Simulation summary

According to r2SCAN+rVV10, trigonal lithium niobium selenide (LiNb2Se4) (P-3m1) has a calculated VBM–CBM gap of 0.00 eV. At the r2SCAN, at 300 K with vibrations level, coesite (SiO2) shows a mean atomic volume at T = 300 K (r²SCAN, lattice vibrations included) of 11.54 Å^3/atom. In experiments on it, the volume is 11.45 Å³/atom (diffraction). At the r2SCAN with the coupling to phonons level, La4P3Br (Cmmm) shows a linear specific heat coefficient at the r2SCAN level of 9.41 mJ/(mol K²). According to rev-vdW-DF2, Th2N2Te (I4/mmm) has a magnetization M of 0.00 Bohr magnetons per atom. At the r2SCAN level, the (023) face of orthorhombic titanium beryllium nitride (Ti4BeN2) (Cmcm) shows a surface energy σ of 2.40 J/m2. At the Boltzmann equation in r2SCAN, with Mg's mass set to 40 level, cubic magnesium telluride (MgTe) (F-43m) (temperature: 300, mass of: Mg, mass: 40.0) shows a relative coherence contribution to the lattice thermal conductivity at 300 K (BTE, r2SCAN, one element's mass changed) of 0.71 %, a four-phonon scattering fraction for heat-carrying modes at 300 K from the Boltzmann transport equation with r2SCAN and an altered atomic mass for one element of 21.0 %, a phonon MFP at 50% κL accumulation at 300 K from the r2SCAN BTE with the atomic mass of one element modified of 105.9 nm, a lattice thermal conductivity along the a axis at 300 K from the Boltzmann transport equation in r2SCAN with the atomic mass of one element changed of 14.38 W/(m K), a phonon thermal conductivity along the b axis at T = 300 K from r²SCAN Boltzmann transport calculations with the mass of one atomic species modified of 14.38 W/(m K) and a c-axis lattice thermal conductivity at 300 K from the Boltzmann transport equation in r2SCAN with the atomic mass of one element altered of 14.38 W/(m K). At the r2SCAN level, monoclinic cesium thorium telluride (Cs2Th3Te6) (C2/m) shows a resistivity ρ at 300 K of 392.8 μΩ cm. According to r2SCAN, cubic calcium cobalt germanide (Ca3Co4Ge4) (I-43m) has a formation enthalpy of -0.44 eV per atom.